- VFe3B4 [Pmmn, orthorhombic], Cu at infinite dilution: DFT (r2SCAN) enthalpy of solution of Cu 1.14 eV, solution enthalpy ΔH_sol of Cu at the solid solubility limit 1.14 eV, ΔV per Cu atom 0.6 Å³, solution enthalpy difference (at saturation minus from the element) 0.00 eV
- cubic Na2MoO4: r2SCAN+U volume per atom 13.3 Å³/atom [experiment: volume = 13.50 Å³/atom (298 K, diffraction)]
- Mg2RhCuSb2 [P-4m2, tetragonal], (101) surface plane: DFT (r2SCAN) surface energy 1.00 J/m^2
- TlDy4In3Se8 [R-3m, rhombohedral]: r2SCAN+rVV10 bulk modulus K 44 GPa
- BaTa2O3(PO4)2 [R-3m, rhombohedral]: DFT (r2SCAN) formation energy -2.95 eV/atom
- AcAsSe [Pnma, orthorhombic]: DFT (r2SCAN) shear modulus G 34 GPa, Young's modulus 87 GPa
- InGa14SbO24 [P1, triclinic]: r2SCANh volume per atom 11.0 Å³/atom
- KSm63 [Fm-3m, cubic]: DFT (r2SCAN) ρ 7.22 g/cc, DOS(EF) 1.25 per eV per atom
- Ti8Ta3C11 [I4/mmm]: DFT (r2SCAN) computed energy gap 0.00 eV
- Y2CuSi [Amm2, orthorhombic]: r2SCAN+rVV10 mean formation energy of a set of vacancies 1.98 eV
- Sr6MgCo2WO14 [P4/n, tetragonal]: r2SCAN+U formation energy -2.55 eV/atom
- Cu2CdGeTeS3 [Cm, monoclinic]: DFT (r2SCAN) ρ 5.11 g/cc, energy relative to competing phases 41 meV per atom, cohesive energy 3.39 eV/atom
- Ta2Co2GaSb [P-4m2, tetragonal]: r2SCAN+rVV10 volume per atom 16.1 Å³/atom
- CsTi10Ge10Sb10 [I4/mmm, tetragonal]: r2SCAN+rVV10 total magnetic moment per atom 0.00 μ_B/atom
- LaRuSnH [Pnma, orthorhombic], (001) surface plane: DFT (r2SCAN) (remark: on (001), next to La, Ru and Sn) r2SCAN dissociative adsorption energy of N2 (adjacent fragments) -0.80 eV
- Mo4P5 [I41md, tetragonal]: DFT (r2SCAN) volume per atom 14.8 Å³/atom